First-principles data

Task: estimate the HSE result for Ga$_{3}$ZnZr$_{3}$Ge$_{2}$ (space group P$\bar{6}$2m, no. 189) (remark: doubtful: it includes the strain energy of another functional's geometry).
Answer: formation energy -0.5 eV/atom

Q: What does rev-vdW-DF2 give for LuYAt$_{6}$ (space group Amm2, no. 38) (remark: doubtful: it includes the strain energy of another functional's geometry)?
A: The formation energy is -1.3 eV/atom.

Q: What does SG4 give for ordered Hf$_{0.5}$Ti$_{0.5}$IrAuGa (space group P$\bar{4}$m2, no. 115)?
A: The density of states within about 0.2 eV of the Fermi level is 0.504 states/eV per atom.

Task: estimate the SCAN+rVV10 result for IrLaGe (space group I4$_{1}$md, no. 109).
Answer: density of states within about 0.2 eV of the Fermi level 0.400 states/eV per atom

Task: estimate the GGA-PBEsol result for TaNi5 (space group F-43m) (-2.4% uniaxial strain along [111]) (remark: without LO-TO splitting).
Answer: highest zone-center phonon 478 cm-1

Task: estimate the r²SCAN result for ZrAuIn (space group P63/mmc).
Answer: resistivity from phonons at 300 K (in the basal plane) 35.56 μΩ cm, resistivity from phonons at 300 K (along c) 40.14 μΩ cm, electron-phonon coupling constant λ 0.443 and electrons' mean free path at 300 K 6.413 nm

Task: estimate the SevenNet-l3i5 (machine-learned potential) result for Cd$_{2}$AgSc (space group Fm$\bar{3}$m, no. 225).
Answer: volume 20 Å³/atom

Task: estimate the HSE12s result for Hf$_{3}$N (space group P6$_{3}$22, no. 182).
Answer: calculated band gap 0.0 eV

Task: estimate the optB86b-vdW result for Ag5Sn (space group P-62m) (+2% biaxial strain in the (0001) plane).
Answer: density of states within about 0.2 eV of the Fermi level 0.334 states/eV per atom

Task: estimate the GGA-PBEsol result for Hf2TiMnAl3 (space group P6mm) (-2% uniaxial strain along [11-20]).
Answer: density of states within about 0.2 eV of the Fermi level 0.742 states/eV per atom, spin polarisation near the Fermi level 30.19 %, largest spin moment on one atom 1.555 μB, energy relative to the unstrained cell 4.065 meV/atom and uniaxial stress, positive in tension -4.038 GPa

Q: What does PET-OMat-S+D3(BJ) (machine-learned potential) give for SnIn$_{2}$MgO$_{6}$ (space group P$\bar{3}$m1, no. 164) (remark: without LO-TO splitting)?
A: The highest zone-center phonon is 661 cm-1.

Q: What does HSE give for Au$_{2}$Pd$_{3}$Zr (space group Cmmm, no. 65)?
A: The density of states within about 0.2 eV of the Fermi level is 0.278 states/eV per atom.

Task: estimate the r²SCAN result for ordered Na$_{3}$AlAs$_{1.5}$P$_{0.5}$ (space group Cm, no. 8).
Answer: static dielectric constant 15

Q: What does GGA-PBEsol give for NbTiGe (space group I4/mmm) (on the lattice of HfTiGe)?
A: The density of states within about 0.2 eV of the Fermi level is 0.713 states/eV per atom.

Q: What does r²SCAN give for Sr2AsCl (space group R-3m)?
A: The lowest optical phonon at the zone centre (negative if imaginary) is 88.27 cm⁻¹, the mean lattice thermal conductivity at 300 K is 1.438 W/(m K), the lattice thermal conductivity across the c axis at 300 K is 1.683 W/(m K), the lattice thermal conductivity along the c axis at 300 K is 0.946 W/(m K) and the mean lattice thermal conductivity at 300 K with a single isotope of each element is 1.443 W/(m K).

Q: What does HSE give for BiSeO (space group I4/mmm, no. 139)?
A: The volume is 20 Å³/atom.

Q: What does GGA-PBEsol give for hexagonal LiO (space group P63/mmc) (+1.6% biaxial strain in the (10-10) plane)?
A: The volume is 8 Å³/atom.
As measured, unstrained LiO (P63/mmc) has a volume of 8.37 Å³/atom (diffraction).

Q: What does GGA-PBEsol give for SrCoO6Cl (space group P312) (remark: without LO-TO splitting)?
A: The highest zone-center phonon is 734 cm-1.

Q: What does r²SCAN give for Ru3Al2Si (space group P4/mmm)?
A: The formation energy is -0.8 eV/atom.

Q: What does r²SCAN give for MgSnO3 (space group R32)?
A: The density is 5.640 g/cm³, the mean distance to the nearest neighbour is 2.041 Å, the lattice constant a is 5.240 Å, the lattice constant c is 14.19 Å and the mean distance from the Sn site to its 6 nearest neighbours is 2.086 Å.

Task: estimate the GGA-PBEsol result for ordered Ga$_{0.75}$Al$_{0.25}$Sb$_{0.25}$As$_{0.75}$ (space group Amm2, no. 38).
Answer: formation energy -0.3 eV/atom

Q: What does GLLB-SC give for Pb2SiS4 (space group P21/m)?
A: The calculated smallest direct gap is 3.352 eV.

Q: What does GGA-PBEsol give for ordered Mg$_{0.25}$Zn$_{0.75}$S (space group C2/m, no. 12)?
A: The volume is 16 Å³/atom.

Task: estimate the PET-MAD-S 1.6 (machine-learned potential) result for Al$_{3}$GaLa (space group I4mm, no. 107).
Answer: elastic constant C44 40.70 GPa, Poisson's ratio (Hill average) 0.286, longitudinal speed of sound in a polycrystal 5.252 km/s, transverse speed of sound in a polycrystal 2.876 km/s and elastic Debye temperature 349.1 K

Q: What does MACE-MPA-0 (machine-learned potential) give for ZrSi4C2Ge3 (space group Imm2)?
A: The volume is 17 Å³/atom.

Task: estimate the HSE result for trigonal Cr2MoVN4 (space group P3m1) (+2.4% biaxial strain in the (0001) plane).
Answer: volume 9 Å³/atom

Q: What does optB86b-vdW give for ordered Hf$_{0.25}$Ti$_{0.25}$Zr$_{1.5}$Pd (space group I4mm, no. 107)?
A: The density of states within about 0.4 eV of the Fermi level is 0.765 states/eV per atom.

Task: estimate the optB88-vdW result for AlYO$_{3}$ (space group R32, no. 155) (remark: doubtful).
Answer: hole mass (harmonic mean over directions) 1.748 m_e

Task: estimate the PET-MAD-S 1.6+D3(BJ) (machine-learned potential) result for Ca3SeC3 (space group Cmmm).
Answer: volume 21 Å³/atom

Task: estimate the PBEsol+SOC result for ordered Rb$_{0.5}$Cs$_{0.5}$YS$_{2}$ (space group P$\bar{6}$m2, no. 187).
Answer: lowest optical phonon at the zone centre (negative if imaginary) 46.70 cm⁻¹

Task: estimate the LDA+U result for CeNI (space group P4/nmm, no. 129).
Answer: volume 23 Å³/atom

Q: What does GGA-PBEsol give for AlZr$_{4}$C$_{2}$P (space group P$\bar{6}$m2, no. 187)?
A: The elastic constant C33 is 257.8 GPa, the elastic constant C44 is 111.7 GPa, the Poisson's ratio (Hill average) is 0.230, the longitudinal speed of sound in a polycrystal is 6.994 km/s, the transverse speed of sound in a polycrystal is 4.141 km/s and the elastic Debye temperature is 539.7 K.